Calculated properties

PBE predicts that NaLiC2 [Imm2] (+3% biaxial strain in the (010) plane) has an electron effective mass m* of 0.79 mₑ.
PBEsol gives alpha-cristobalite silicon(IV) oxide (+1.5% biaxial strain in (001), no Poisson relaxation) a low-frequency dielectric constant of 4.0. In experiments on unstrained SiO2 (cristobalite, P41212), the static permittivity is 3.81 (ceramic, microwave frequency).
r²SCAN+D3(BJ)-ATM predicts that InAl$_2$P$_2$Sb [P3m1] has a hole effective mass m$_h$* harmonically averaged over directions of 0.251 mₑ, a G$_H$ of 37.42 GPa, a Young's modulus (Voigt–Reuss–Hill average) of 95.40 GPa, a C11 of 127.0 GPa and a C12 of 44.46 GPa.
r²SCAN+rVV10 gives GeSn2N4 [Pm] a calculated minimum direct band gap of 0.673 eV.
PBEsol gives Ba$_2$TiTaO$_6$ [P4/mmm] (-1% (110) biaxial strain) a perpendicular strain ε$_⊥$ along the (110) normal of 0.659 %.
PBE predicts that bcc gold has a density of 18.21 g/cm3, an average nearest-neighbor distance ⟨d$_{NN}$⟩ of 2.858 angstrom, a unit-cell parameter a of 3.300 angstrom and an average distance from the Au site to its 8 nearest neighbors of 2.858 angstrom. Experimentally, Au (ccp, Fm-3m) has a density of 19.32 g/cm³ (293 K).
MACE-MPA-0 (machine-learned potential) predicts that pyrochlore Bi2Sn2O7 [Fd-3m] (+1% uniaxial strain along [001]) has an E(ε) − E(0) of 0.863 meV per atom and an applied uniaxial stress (σ > 0 for tension) of 1.983 GPa.
PET-OMat-S (machine-learned potential) gives ordered W$_{0.6}$Mo$_{0.4}$ [C2/m] (+0.8% (001) biaxial strain) an average volume per atom of 16.2 Å³ per atom.
HSE06 predicts that Pb2SnTiO6 [Fm-3m] has a calculated minimum direct band gap of 4.120 eV.
r²SCAN+rVV10 gives SbBN$_2$ [Cm] (remark: doubtful: it includes the strain energy of another functional's geometry) a formation energy per atom of -0.07 eV/atom.
CHGNet 0.3.0 (machine-learned potential) gives Si2N2O [Cmc21] (+3% biaxial strain in the (100) plane) an E(ε) − E(0) of 18.35 meV per atom and an average in-plane stress (tensile positive) of 7.794 GPa.
PET-OMAD-S (machine-learned potential) predicts that Au$_3$CdPb [P3m1] (-0.5% uniaxial deformation along [11-20]) has an average volume per atom of 21.5 Å³ per atom.
HSE06@PBE gives Li$_2$TaNbO$_6$ [R-3] (+2% (10-10) biaxial strain) a calculated bandgap of 4.58 eV.
PET-OMat-S (machine-learned potential) predicts that HfVTi$_2$O$_8$ [P422] has a C11 of -90.72 GPa, a C12 of 600.8 GPa, a C13 of 129.6 GPa, a C33 of 478.2 GPa and a C44 of -98.66 GPa.
MACE-MPA-0 (machine-learned potential) gives CuBiNb$_2$O$_6$ [Pmm2] (remark: without LO-TO splitting) an ω$_{max}$(Γ) of 612 1/cm.
PBEsol predicts that NbWCr$_2$N$_2$ [P4/nmm] (-1.5% (100) biaxial strain) has an average volume per atom of 10.5 Å³ per atom.
PET-OMat-S (machine-learned potential) predicts that HgMnTe$_2$ [P-3m1] has a C44 of 1.35 GPa and a Poisson's ratio (Voigt–Reuss–Hill average) of 0.297.
PBE predicts that Sr$_2$ZrNbO$_6$ [I4/m] (-2.4% (100) biaxial strain) has a DOS near E$_F$ (about ±0.2 eV) of 0.237 states/eV per atom, an E(ε) − E(0) of 15.88 meV per atom and an average in-plane stress (tensile positive) of -7.902 GPa.
PBE predicts that HgMgSeTe [R3m] has a lowest zone-center optical phonon frequency (negative if imaginary) of 32.32 1/cm.
LDA gives titanium(IV) oxide [Fd-3m] (+2.25% (001) biaxial strain) an average volume per atom of 23.9 Å³ per atom. When unstrained TiO2 (P42/mnm) is measured, the volume is 10.41 Å³/atom (diffraction).
RPBE predicts that a 2D slab of YInSe$_2$Cl$_2$ (remark: doubtful) has an electron affinity (EA) of 3.96 eV.
PBE+D3(BJ) predicts that NbWMoS6 [Cm] (+2% biaxial strain in the (100) plane) has a maximum distance from W to its first-shell neighbors of 2.427 angstrom and a perpendicular strain ε$_⊥$ along the (100) normal of -1.779 %.
r²SCAN+rVV10 predicts that TaSbMo2O11 [R3m] (remark: doubtful) has an electron effective mass m* of 1.54 mₑ.
PBEsol predicts that SnSiO4 [C2] (-0.8% uniaxial strain along [010]) has an average volume per atom of 18.1 Å³ per atom.